## (110)-oriented HfZr2Ge surface [#86]
r2SCAN results
work function: 3.46 eV

## Pt2Al3 [#164]
r2SCAN results
formation energy per atom: -1.09 eV atom⁻¹
experiment: formation enthalpy = -0.9846 eV/atom (quoted from the de Boer and Pretorius compilations)

## Ti12GeW2O32 [#5]
r2SCAN+rVV10 results
formation energy per atom: -3.07 eV atom⁻¹

## silver triflate (AgCSO3F3) [#148]
HSE06 results
calculated Eg (direct): 5.45 eV

## Sc4V3SiO16 [C222]
r2SCAN+U results
formation energy per atom: -3.04 eV atom⁻¹

## zirconium dichloride (ZrCl2) [#194]
HSE06+D3 results
average volume per atom: 20.4 Å3/atom
experiment: ZrCl2 (R3m): volume = 21.33 Å³/atom (diffraction)

## (010)-oriented MgHfZr4N6 surface [#12]
r2SCAN results
E_surf: 1.59 J/m²

## (10-11)-oriented Ac2Pd6Si surface [#166]
RPBE results
non-dissociative CO2 adsorption energy with the RPBE functional: -0.48 eV